Calculated properties

| compound | space group | functional | result | experiment |
|---|---|---|---|---|
| GeN2H2 | Fdd2 | r2SCAN | crystal density 3.38 g/cm3; energy relative to competing phases 4 meV atom⁻¹; cohesive energy E_c 3.88 eV/atom | - |
| Zn2Al2TaN5 | P2_1 | r2SCAN | atomic volume 11.6 Å^3/atom | - |
| cubic double perovskite Ba2CaMoO6 | - | PBE | calculated bandgap energy 2.12 eV | - |
| LiCaAuC4 | C2 | r2SCAN | crystal density 4.06 g/cm3; energy relative to competing phases 428 meV atom⁻¹; cohesive energy E_c 5.21 eV/atom | - |
| TiB4O8 | I41/a | HSE06 | calculated direct band gap 5.89 eV; crystal density 2.29 g/cm3; energy relative to competing phases 44 meV atom⁻¹ | - |
| RbNaIn2Te4 | I422 | r2SCAN | calculated bandgap energy 1.27 eV | - |
| V3SeCl7 | P3m1 | r2SCAN+U+rVV10 | maximum spin polarization of the current over all directions 0.0 %; maximum altermagnetic spin splitting 0.00 eV; avg. altermagnetic splitting ΔE_avg 0.000 eV | - |
| NaEuO2 | I4_1/amd | the Hubbard-I limit (on PBEsol, with multiplets scaled to measurement) | energy to transfer an electron from the filled bands into the 4f shell 3.2 eV; lanthanide valence in the Hubbard-I approximation 3 | - |
| LaGa2 | P6/mmm | r2SCAN | crystal density 6.44 g/cm3; cohesive energy E_c 4.02 eV/atom; total DOS at the Fermi energy 0.45 per eV per atom | - |
| URuGe | Pnma | r2SCAN | crystal density 12.12 g/cm3; energy relative to competing phases 14 meV atom⁻¹; cohesive energy E_c 5.76 eV/atom; total DOS at the Fermi energy 0.53 per eV per atom | - |
| UCoGa | P-62m | PBE | total magnetic moment per atom 0.42 μ_B/atom | saturation moment per atom 0.2167 μB (spontaneous magnetization) |
| Rb3PdH3 | P4/mbm | r2SCAN | crystal density 3.60 g/cm3; energy relative to competing phases 8 meV atom⁻¹; cohesive energy E_c 2.18 eV/atom | - |
| CsMo2F7 | P4/nbm | r2SCAN | total magnetic moment per atom 0.00 μ_B/atom | - |
| Sr2LaTi2O7 | I4mm | r2SCAN | enthalpy of formation -3.44 eV/atom | - |
| TiVS2 | P-3m1 | PBE | modulus of rigidity 102 GPa; Young's modulus 238 GPa | - |
| KCuFeSe2 | I-4m2 | r2SCAN | crystal density 4.71 g/cm3; energy relative to competing phases 55 meV atom⁻¹; cohesive energy E_c 3.58 eV/atom | - |
| CaMn2Pt2 | I4/mmm | r2SCAN | site magnetic moment (max.) 4.01 Bohr magnetons; μ_0M_s 0.00 T; spin polarization ratio at the Fermi energy (absolute value) 0.0 %; magnetic energy difference ΔE = E_other − E_FM (lowest-energy other order) -53 meV per magnetic atom | - |
| BaInGeH | P3m1 | r2SCAN | crystal density 5.65 g/cm3; energy relative to competing phases -31 meV atom⁻¹; cohesive energy E_c 3.24 eV/atom | - |
| Ti2Mn3Pt5Sb5 | Imm2 | r2SCAN | site magnetic moment (max.) 4.30 Bohr magnetons; μ_0M_s 0.54 T; spin polarization ratio at the Fermi energy (absolute value) 100 %; magnetic energy difference ΔE = E_other − E_FM (lowest-energy other order) 22 meV per magnetic atom | - |
| Pr3Nb2N6 | I4/mmm | r2SCAN | atomic volume 14.9 Å^3/atom | - |
| KCdAs | P4/nmm | HSEsol | enthalpy of formation -0.50 eV/atom | - |
| NaGa2H7 | P21/c | r2SCAN | bulk modulus B 6 GPa | - |
| Li6OF4 | C2/m | a learned potential, on a structure that the potential relaxed and DFT didn't | mean atomic volume of the structure optimised with a machine-learned potential and not with DFT 9.15 Å^3/atom; formation energy from a machine-learning potential on its own relaxed structure without DFT relaxation -2.801 eV/atom; ΔE_MLIP vs. competing phases (MLIP-relaxed, not DFT-relaxed) 112 meV atom⁻¹ | - |
| Ba3Cu2S2F4 | Cmmm | r2SCAN | enthalpy of formation -2.79 eV/atom | - |
| Fe2ScO4 | Imma | PBE | site magnetic moment (max.) 3.30 Bohr magnetons; μ_0M_s 0.07 T; spin polarization ratio at the Fermi energy (absolute value) 10 %; magnetic energy difference ΔE = E_other − E_FM (lowest-energy other order) -209 meV per magnetic atom | - |
| α-quartz silicon dioxide | - | evGW0 from r2SCAN | lowest direct quasiparticle bandgap at the evGW₀ level 10.46 eV | SiO2 (P42/mnm): optical gap 8.75 eV (single crystal, 290 K, optical absorption threshold) |
| KBaCu2S4 | Amm2 | r2SCAN | total magnetic moment per atom 0.00 μ_B/atom | - |
| MnTcO3 | R32 | HSE06 | calculated direct band gap 2.67 eV; crystal density 5.96 g/cm3 | - |
| vacancy-ordered double perovskite cesium titanium(IV) bromide | - | G0W0 from r2SCAN | E_g,dir − E_g (G0W0 on r2SCAN) 0.02 eV | - |
| Cu2MnS2 | P-3m1 | r2SCAN+rVV10 | total magnetic moment per atom 0.00 μ_B/atom | - |
| GdCrS3 | Pnma | PBE | site magnetic moment (max.) 6.89 Bohr magnetons; μ_0M_s 0.00 T; magnetic energy difference ΔE = E_other − E_FM (lowest-energy other order) -34 meV per magnetic atom | - |
| Mg3CrS4 | Pm-3m | PBE | crystal density 3.01 g/cm3; energy relative to competing phases 49 meV atom⁻¹; cohesive energy E_c 3.79 eV/atom; total DOS at the Fermi energy 0.10 per eV per atom | - |